GAM predicts that HfTiIr₄Zn₂ [I-4m2] (+1.6% biaxial (001) strain at constant perpendicular cell length) has a density of states within about 0.4 eV of the Fermi level of 0.390 states/eV per atom.
rev-vdW-DF2 predicts that Sc₂H₂IBr₃ [P3m1] (remark: doubtful: two programs disagree under rev-vdW-DF2) has a hole mass (harmonic mean over directions) of 1.102 m_e.
PET-OMat-S (machine-learned potential) gives Pb₂HgSTe₂ [I4/mmm] (under 4.5 GPa pressure) a volume of 29 Å³ per atom.
MACE-MPA-0 (machine-learned potential) predicts that TiMoNiSi₃ [Amm2] has a volume of 14 Å³ per atom.
GGA-PBEsol gives Pd₅Ag₂Te [I4mm] (uniaxial strain ∥ [001]: +2.4%) a volume of 16 Å³ per atom.
HSE gives TiAg [P4/mmm] a volume of 17 Å³ per atom. In the lab, it shows a volume of 17.17 Å³/atom (diffraction).
HSE gives ordered Sc₂Te₀.₅Se₂.₅ [C2] a theoretical smallest direct gap of 1.738 eV and a median energy of the optical transitions of 4.205 eV.
MACE-MPA-0 (machine-learned potential) gives WCrIr₆ [P4/mmm] an elastic constant C44 of 259.2 GPa, a Poisson's ratio (Hill average) of 0.228, a longitudinal speed of sound in a polycrystal of 5.775 km/s, a transverse speed of sound in a polycrystal of 3.426 km/s and an elastic Debye temperature of 463.9 K.